- Sc2SiSe (R-3m), -1.5% uniaxial strain parallel to [11-20]: DFT-r2SCAN V/N 20.6 Å^3/atom
- NbC (niobium(IV) carbide) (F-43m): DFT-r2SCAN V/N 14.1 Å^3/atom [experimental value: NbC (Fm-3m): volume = 11.16 Å³/atom (diffraction)]
- In4NPBi2 (P3m1): PET-MAD-S 1.6 (machine-learned potential) (remark: doubtful: this method may have relaxed the cell to another structure than the given one) V/N 27.8 Å^3/atom
- VCoGe (P4/nmm): rMS-RPBEl V/N 14.4 Å^3/atom